Computed values

Within an optimally tuned hybrid (PBE-based, with a spin-orbit correction), CuBi₂LaO₄Br₂ (I-4m2) is found to have a computed excess of the least direct gap over the band gap, by the optimally tuned hybrid of 0.00 eV. Ni₃Y₄Si (Pmm2) was studied in r²SCAN, where its density equals 5.60 g/cm³, its energy above competing phases equals 30 meV/atom, its cohesive energy equals 4.90 eV/atom and its states at Fermi level equals 0.69 per eV per atom. SmCoO3 (R-3c) (no spin) was studied in r²SCAN+U, where its volume equals 10.5 Å³/atom. As measured, SmCoO3 (Pm-3m) has a volume of 10.55 Å³/atom (diffraction). Within r²SCAN, Pt₅Ba₇ (C2/m) is found to have a volume of 35.5 Å³/atom. Ni₂LaH₆ (P6/mmm) was studied in r²SCAN, where its volume equals 8.4 Å³/atom. AgYCa₂AsBr₅ (P-3m1) was studied in HSE06, where its computed least direct gap equals 2.53 eV and its computed band gap with spin-orbit coupling equals 2.26 eV. Within r²SCAN, the (0001) surface of TlInS2 (R-3m) is found to have an ionization potential of 4.49 eV. Within r²SCAN, the (100) surface of Cd2PI (I-42d) is found to have a surface energy of 0.36 J/m2. C₄H₂BN (R3m) was studied in r²SCAN+rVV10, where its magnetic moment equals 0.00 μB/atom. Within r²SCANh, IrLaO₃ (Pnma) is found to have a computed least direct gap of 2.00 eV, a density of 9.96 g/cm³ and an energy above competing phases of 36 meV/atom. Within r²SCAN, oxygen at an interstitial site (Oᵢ) in Cr3Si-type Nb₃Sb is found to have a volume that one added O atom takes up of 11.5 Å³. BeAl2SnP4 (I-4) was studied in r²SCAN+rVV10, where its shear modulus equals 53 GPa and its Young's modulus equals 131 GPa. TcNbTi (I4mm) was studied in r²SCAN, where its volume equals 16.0 Å³/atom. Within r²SCAN+rVV10, HgAl2SnS6 (P-4) is found to have a volume of 23.4 Å³/atom. sulvanite-type VCu₃Te₄ (P-43m) was studied in the study of doping limits (r²SCAN+rVV10, against HSE06's band edges), where its p-type doping limit above the valence-band top equals -0.20 eV and its n-type doping limit below the conduction-band bottom equals -0.14 eV. WBeO₄ (I-4) was studied in r²SCAN+rVV10, where its magnetic moment equals 0.00 μB/atom.